Calculated properties

| Formula | Space group | System | Functional | Remark | Result | observed |
|---|---|---|---|---|---|---|
| ZrN | I4/mmm | neutral N-site vacancy (VN), under -0.75% of biaxial strain in the (001) plane, 32-atom cell | PBE | - | density of states within about 0.4 eV of the Fermi energy 0.358 states/eV per atom | - |
| umangite (Cu3Se2) | - | - | PBEsol | - | density of states within about 0.2 eV of the Fermi energy 0.816 states/eV per atom | - |
| GeBi2Te4 | R-3m | sheet, 1 layer | rev-vdW-DF2 | - | effective mass of electrons 0.10 m_e | - |
| B2 CoTi | Pm-3m | - | MEAM (force field) | - | V/N 12.5 A^3/atom | - |
| hexagonal La2O3 | P-3m1 | under -1% of biaxial strain in the (0001) plane | PBEsol | - | a 3.866 Å; lattice parameter c 6.131 Å | unstrained La2O3 (P-3m1): a = 3.93, c = 6.139 Å (powder X-ray diffraction) |
| D022-TiGa3 | I4/mmm | - | PBEsol | - | density of states within about 0.2 eV of the Fermi energy 0.376 states/eV per atom; avg. Fermi velocity v_F 5.383 10⁵ m/s | - |
| ordered CdS0.75Se0.25 | P3m1 | Au replacing Cd (AuCd) (site 4 of 4), 6.25% Au | PBEsol | doubtful | net spin magnetisation per cell 0.428 μB; maximum local spin moment 0.103 μB | - |
| InAlAsP | Pmm2 | neutral P-site vacancy (VP), 32-atom cell, from the pure elements | PBEsol | - | defect formation energy 3.18 eV | - |
| TaMoN2 | Pmm2 | O replacing N (ON) (next to 2 Mo and 4 Ta), 6.25% O | r2SCAN | - | density of states within about 0.4 eV of the Fermi energy 0.401 states/eV per atom | - |
| TaMoS2Se2 | P-6m2 | In replacing Mo (InMo), 1 in 4 | PBE+D3(BJ) | - | substitutional energy 4.13 eV | - |
| BaFe2HfO6 | R3 | Co substituting for Fe (6-fold site), 1 in 6 | RPBE | - | net spin magnetisation per cell 1 μB; maximum local spin moment 3.853 μB | - |
| InGa4As4P | I-4 | - | PET-OMat-S+D3(BJ) (machine-learned potential) | - | elastic stiffness coefficient c44 49.09 GPa; maximum phonon frequency at Γ (simulation cell) 343.4 cm-1; mixing energy relative to InGa4As5 and InGa4P5 in the I-4 structure 2.441 meV/atom; polycrystalline Poisson's ratio ν (Hill average) 0.261; empirically predicted hardness H_V 5.562 GPa; aggregate compressional wave velocity V_P 4.702 km/s | - |